First-principles data

formula, symmetry, system, theory, remark, highest zone-center phonon frequency [cm-1], measured
Hg3Se2Te, C222, -, r2SCAN, without LO-TO splitting, 163, -
CuMgNiZn, F-43m, at 10 GPa, LDA, without LO-TO splitting, 372, -
MoNb3Ru2, Cmmm, +1.5% biaxial strain in the (001) plane, r2SCAN, without LO-TO splitting, 237, -
F6NO2Ru, Cmmm, -, HSE06+D3(BJ), without LO-TO splitting, 2524, -
disodium peroxide (NaO), P63/mmc, at 4.5 GPa, r2SCAN, without LO-TO splitting, 802, "NaO (P-62m) at ambient pressure: highest zone-centre phonon = 794 cm⁻¹ (powder, Raman)"
C6Ca2MgN6O6, R-3, -, r2SCAN, without LO-TO splitting, 1578, -
ordered Ga0.6Al0.4As0.2Sb0.8, Imm2, -0.75% uniaxial strain along [010], PET-OMat-S (machine-learned potential), without LO-TO splitting, 335, -
ordered Ba0.2Sr0.2Ca0.6Te, Cm, -, r2SCAN, without LO-TO splitting, 185, -
Sb2Ga2S5Se, C2, -, PBEsol, without LO-TO splitting, 368, -
N2SeZr2, P63/mmc, -, HISS, without LO-TO splitting, 698, -
ordered Cd0.5Hg0.5S0.25Se0.25Te0.5, Cmm2, -, PET-OMAD-S (machine-learned potential), without LO-TO splitting, 246, -
CdGaZr4, I422, +1% uniaxial strain along [110], MACE-MPA-0 (machine-learned potential), without LO-TO splitting, 176, -
AsGaNa, C2/m, +2.25% shear strain between [001] and [010], PET-MAD-S 1.6 (machine-learned potential), without LO-TO splitting, 261, -
Bi6CaIn3Sr2, C2/m, +1.5% shear strain between [001] and [010], r2SCAN, without LO-TO splitting, 151, -
ordered Ba0.5Sr0.5AgTeF, P4mm, -, r2SCAN, without LO-TO splitting, 251, -
Co2WSi6, C222, -, r2SCAN, without LO-TO splitting, 449, -
BaSrCuO2Se, I4/mmm, +0.5% biaxial strain in the (001) plane, PET-MAD-S 1.6 (machine-learned potential), without LO-TO splitting, 439, -
HKRb2Te, P4/mmm, +2% uniaxial strain along [100], PBEsol, without LO-TO splitting, 695, -
Ba2CaCl6, P-62m, on the lattice of Ba2SrCl6, r2SCAN+D3(BJ), without LO-TO splitting, 232, -
CdCl2O2Sn2, C2/m, -, r2SCAN+rVV10, without LO-TO splitting, 464, -
MgThBr6, C2/m, -, HSE06+D3(BJ), without LO-TO splitting, 259, -
BaBiCa2P, P4mm, -, PBEsol, without LO-TO splitting, 323, -
Ta2O3, C2/c, -, PBEsol, without LO-TO splitting, 636, -
RuPt, P4/mmm, -, PET-OMat-S (machine-learned potential), without LO-TO splitting, 191, -